Rh2SnAs (P21/c) was studied in r2SCAN, where its bulk modulus equals 161 GPa.

The (100) facet of monoclinic Ni17O4(AsO6)2(AsO4)4 (P2/m) was studied in r²SCAN+U, where its E_surf equals 1.58 J m⁻².

Within r²SCAN+rVV10, tetragonal ZnSnBi2 (I-42d) (remark: with most of the surface rearranged) is found to have an area fraction of {001} facets in the Wulff shape of 0.0 %.

An In dopant on a Mg site in orthorhombic MgHg2S3 (Imm2) was studied in the study of a defect (r²SCAN+rVV10, against HSE06's band edges), where its ΔHf of the defect at EF = E_VBM + Eg/2 in its most favorable growth limit equals -0.52 eV and its ΔHf of the defect at EF = E_VBM + Eg/2 on its energetically preferred site, in its most favorable growth limit equals -0.52 eV.

Within r²SCAN+rVV10, monoclinic Ca2BiScO6 (P21/c) is found to have a bulk modulus of 149 GPa.

Within r²SCAN+rVV10, the (111) facet of orthorhombic KBaVO4 (Pnma) is found to have an E_surf of 0.69 J m⁻².

The (110) facet of tetragonal Rh5CdGa4 (P4/mmm) was studied in r2SCAN, where its E_surf equals 1.55 J m⁻².

Within r²SCAN+rVV10, hexagonal Y3In (P63/mmc) is found to have a V/N of 28.8 Å^3/atom.

Within the study of a defect in HSE06 (with r²SCAN+rVV10's lattice and size correction), a Ge dopant on a Bi site in monoclinic BaBi2O4 (C2/m) is found to have a donor level below the CBM (HSE06) of 1.31 eV, an acceptor transition level of the defect above the valence band maximum (HSE06) of 2.46 eV and a HSE06 energy separation between the deepest defect level and the nearest band edge of 1.31 eV.

Within r2SCAN, orthorhombic CaHfRu6B4 (Pmmm) is found to have a V/N of 12.8 Å^3/atom.

Within RPBE, the (001) facet of tetragonal Pt5PbSi (P4/mmm) (remark: on the Pt side of (001), next to Pt) is found to have an O2 dissociation TS energy (RPBE) of -0.05 eV and a dissociative chemisorption energy of O2 with fragments on neighbouring sites at the RPBE level of -0.68 eV.

In the lab, LiIr (P-6m2) shows a volume of 13.36 Å³/atom (diffraction). LiIr (Pmmn) was studied in r2SCAN, where its V/N equals 13.4 Å^3/atom.

trigonal Bi7Ru16SbO48 (P-31m) was studied in r2SCAN, where its magnetic moment per atom equals 0.00 μB per atom.

A neutral O vacancy in triclinic Lu4Zr3O12 (P-1) was studied in r2SCAN, where its vacancy-induced Δμ_tot equals 0.00 μ_B.

monoclinic Bi2Mn13Ga4Si2O28 (C2/m) was studied in r²SCAN+U, where its V/N equals 12.1 Å^3/atom.

Within DD-RSH-CAM with spin-orbit coupling, GeAs2Se4 (R-3m) is found to have a calculated VBM–CBM gap of 0.60 eV.

tetragonal Zn2SiSe4 (I-4) was studied in r²SCAN+rVV10, where its bulk modulus equals 50 GPa.

Within r²SCAN+rVV10, NaAsF6 (Fm-3m) is found to have a magnetic moment per atom of 0.00 μB per atom.

cubic Cs2HgTe (Fm-3m) was studied in HSE06, where its calculated VBM–CBM gap equals 2.44 eV.

Within r²SCAN+rVV10, the (100) facet of tetragonal BaGaAlSe4 (P4/nbm) is found to have an E_vac − E_VBM of 6.17 eV.

Within r2SCAN, the (10-12) facet of hexagonal Ni2TiSi (P63/mmc) (no spin) is found to have an E_surf of 2.47 J m⁻².

Within r²SCAN+rVV10, rhombohedral TmGaTe2 (R-3m) is found to have a V/N of 29.9 Å^3/atom.

Within EOM-CCSD, tetragonal CsKS (P4/nmm) is found to have an average transition energy of the F-center absorption band at the EOM-CCSD level of 2.58 eV, an EOM-CCSD energy of the lowest component of the F-centre absorption band of 2.47 eV and a F-centre absorption band splitting by equation-of-motion CCSD of 0.18 eV.

When CdTiO3 (orthorhombic, Pnma) is measured, the density is 6.5 g/cm³ (298 K). Within r²SCAN+rVV10, ferroelectric perovskite CdTiO3 (Pna21) is found to have a density of 6.33 g/cm^3, a formation energy with respect to competing phases of 16 meV/atom and a cohesive energy of the solid of 5.53 eV/atom.

Within r2SCAN, orthorhombic CdAl4Sb4S (Imm2) is found to have a shear modulus μ of 29 GPa and an E of 75 GPa.

Within r2SCAN, hexagonal Cu2HfIn (P63/mmc) is found to have an average energy of a set of vacancies of 1.47 eV.

monoclinic BaMg3Ga2 (C2/m) was studied in r2SCAN, where its V/N equals 25.6 Å^3/atom.

Within r²SCAN+rVV10, the (001) surface of ScInS3 (P-1) is found to have an E_vac − E_VBM of 6.78 eV.

Within r2SCAN, TbHf2Co9 (R-3m) is found to have a V/N of 13.6 Å^3/atom.

Within r2SCAN, orthorhombic FeNiSi (Pnma) (no spin) is found to have a density of 7.51 g/cm^3, a cohesive energy of the solid of 4.85 eV/atom and a DOS at the Fermi level of 0.815 per eV per atom.

Within r2SCAN, the (112) facet of monoclinic Sc5O2 (C2/c) is found to have an E_surf of 1.19 J m⁻².

The (001) facet of Ruddlesden-Popper Ba2ZrO4 (I4/mmm) was studied in r²SCAN+rVV10, where its ionisation potential from a semi-local functional equals 4.01 eV and its electron affinity χ from a semilocal functional equals 0.40 eV.